First-principles data

formula	space group	case	expt.	theory	remark	result
AgCu₆	C2/m	-	-	LDA	-	density of states within about 0.2 eV of the Fermi energy 0.285 states/eV per atom
HfTaSe₄	P2/m	sheet, 1 layer	-	SevenNet-l3i5 (machine-learned potential)	doubtful: it includes the strain energy of another functional's geometry	E_f -1.04 eV/atom
δ-TiH₂(111) slab	Fm3̄m	17.9 Å film	-	PBEsol	doubtful: it includes the strain energy of another functional's geometry	surface energy per unit area 1.58 J/m2
In₃Ga₃As₂P₃Sb	Pm	-	-	PET-OMat-S (machine-learned potential)	-	mean atomic volume 26.1 Å³/atom
ordered Hf₀.₅Zr₀.₅O₂	P2₁	neutral Hf on the Zr site (Hf(Zr)), 24-atom cell	-	HSE06@PBE	-	computed largest gap near E_F 5.672 eV; computed occupied-unoccupied gap 5.672 eV
ordered Sn₀.₅Si₀.₅O₂(110) slab	I4₁/amd	4.6 Å film	-	revPBE+D3(BJ)	-	conduction band minimum below the vacuum level 6.21 eV
c-BN(110) slab	-	3.8 Å film	-	PBE	doubtful: it includes the strain energy of another functional's geometry	surface energy per unit area 3.06 J/m2
Pt2Mo-type VNi₂(001) slab	-	15.0 Å film	-	PBE	-	work function Φ 4.51 eV
chalcopyrite CuAlS₂	-	-	volume = 18.57 Å³/atom (diffraction)	r2SCAN	-	mean atomic volume 18.3 Å³/atom
Li2CdPb	Fm-3m	Mg substituting for Cd, 1 in 8	-	PET-OMat-S (machine-learned potential)	-	energy of substitution 0.03 eV
Ti₄S₂Se₃Te₃	P3m1	Sb at the Ti position (Sb(Ti)) (next to 3 S and 3 Se), 6.25% Sb	-	r²SCAN+rVV10	-	a 3.572 Å; unit cell dimension c 26.00 Å; ⟨d_NN⟩ (dopant site, 6-fold coordination) 2.736 Å; per-atom volume change ΔV/V_0 1.346 %
ordered Hf₀.₇₅Ti₀.₂₅O₂	I4̄2m	neutral missing Hf atom (V(Hf)) (8-fold site), 24-atom cell, from the pure elements	-	PBE	-	E_form 15.99 eV
ZrTiNbN3	Imm2	-	-	PBEsol	doubtful: it includes the strain energy of another functional's geometry	E_f -1.65 eV/atom
1T-PtSe2	P-3m1	In substituting for Pt, 1 in 9	-	GFN1-xTB (tight binding)	-	density of states within about 0.4 eV of the Fermi energy 0.344 states/eV per atom
TaW₃Si₈	Fmmm	Al at the Si position (Al(Si)) (next to 5 Si, 1 Ta and 4 W), 1 in 16	-	PBE	-	a 6.482 Å; b lattice parameter 6.496 Å; unit cell dimension c 15.99 Å; ⟨d_NN⟩ (dopant site, 10-fold coordination) 2.664 Å; per-atom volume change ΔV/V_0 0.733 %
InGa₂P₃(110) slab	Cmc2₁	7.7 Å film	-	LDA	-	computed lowest direct band-gap energy E_dir 1.762 eV
θ-Al₂O₃	C2/m	-	band gap = 7.4 eV (θ)	HSE06@PBE	-	computed electronic band gap 6.24 eV
Bi2Te3	R-3m	sheet, 2 layers	Bi2Te3 (rhombohedral tetradymite, R-3m): band gap = 0.14 eV (film, 10 layers, 300 K, ARPES)	PBEsol+D3	-	computed electronic band gap 0.53 eV
BaLaCuBO₅	P4bm	Ag at the Cu position (Ag(Cu)), 1 in 4	-	r²SCAN+D3(BJ)	-	density of states within about 0.4 eV of the Fermi energy 0.083 states/eV per atom
ZnNi₃O₄	R3̄m	neutral missing O atom (V(O)) (next to 4 Ni and 2 Zn), 32-atom cell	-	PBEsol	-	total spin moment per cell 0.000 μB; maximum site-projected spin moment 1.307 μB
Mo(110) slab	Im3̄m	17.9 Å film	Mo (bcc, Im-3m): mean surface energy = 2.2 J/m²	PET-OMat-S (machine-learned potential)	-	surface energy per unit area 2.78 J/m2
Pt2SSe3	-	sheet	-	TPSS	doubtful	conduction band minimum below the vacuum level 4.50 eV
rutile-type SiO₂(110) slab	-	6.0 Å film	SiO2 (amorphous): mean surface energy = 0.27 J/m² (surface enthalpy)	BKS (force field)	-	surface energy per unit area 2.71 J/m2
Zr₆AlSn	Pm3̄	-	-	PBEsol	-	density of states within about 0.4 eV of the Fermi energy 1.193 states/eV per atom